DFT results

| formula | symmetry | functional | remark | E$_{f}$ [eV per atom] | lab value |
|---|---|---|---|---|---|
| MgZrIrAl intermetallic | F$\bar{4}$3m | RPA@r2SCAN | - | -0.69 | - |
| CuAsS | Pmn2$_{1}$ | DFT-LDA | - | -0.17 | CuAsS (Pnma): formation enthalpy -64.3 kJ/mol, or -0.222 eV per atom (at 298 K, by electromotive force measurements) |
| CsNa2SbSe2S2 | Fmm2 | SOGGA11 | doubtful: it includes the strain energy of another functional's geometry | -0.58 | - |
| Mg$_{2}$VO$_{4}$ (magnesium vanadium oxide) | C2/m | GGA-PBEsol | - | -2.49 | - |
| MoTi3CN | Amm2 | PET-MAD-S 1.6 (machine-learned potential) | - | -0.97 | - |
| Hf$_{2}$TiGeC$_{4}$ | P3m1 | SCAN+rVV10 | - | -0.17 | - |
| Nb$_{4}$CN$_{3}$ | Amm2 | vdW-DF3-opt1 | - | -1.16 | - |
| BaCd2 | Fd-3m | SevenNet-0 (machine-learned potential) | - | -0.33 | - |
| Ga$_{2}$Al$_{2}$N$_{3}$Sb | C2 | HSE | - | -0.35 | - |
| ZrNbAl$_{4}$ intermetallic | F$\bar{4}$3m | GGA-PBEsol | - | -0.41 | - |
| MgSnCu$_{3}$Ag intermetallic | R3m | GGA-PBEsol | - | -0.09 | - |
| TiZrMoIr intermetallic | F$\bar{4}$3m | r²SCAN | - | -0.58 | - |
| Na3As-type sodium phosphide | - | HSE | - | -0.38 | formation enthalpy -32 kcal/mol (Na3As type) |
| Au$_{2}$Cu$_{2}$SnSb (gold copper tin antimonide) | I4mm | SOGGA11 | - | -0.13 | - |
| CoIn intermetallic | Pm$\bar{3}$m | AM05 | - | 0.14 | - |
| LaAgO (lanthanum silver oxide) | P4/nmm | vdW-DF | - | -2.15 | - |
| ZrSiC2 | Pmn21 | optB88-vdW | doubtful: it includes the strain energy of another functional's geometry | -0.23 | - |
| AuCu$_{2}$Zn intermetallic | P4/mmm | r²SCAN | - | -0.12 | - |
| CuAgGa$_{2}$S$_{2}$Se$_{2}$ | P1 | AM05 | doubtful: it includes the strain energy of another functional's geometry | -0.45 | - |
| Mg$_{2}$CdZn$_{2}$Te$_{5}$ (magnesium cadmium zinc telluride) | R3m | SCAN | doubtful: it includes the strain energy of another functional's geometry | -0.66 | - |
| SrRhZn intermetallic | P4/nmm | DFT-LDA | doubtful: it includes the strain energy of another functional's geometry | -0.29 | - |
| ZnPS$_{3}$ | C2/m | optB86b-vdW | doubtful: it includes the strain energy of another functional's geometry | -0.53 | - |
| Se$_{2}$F | C2/m | PBEsol+D3 | doubtful: it includes the strain energy of another functional's geometry | -0.57 | - |
| Nb2InC | R-3m | MACE-MPA-0 (machine-learned potential) | - | -0.45 | - |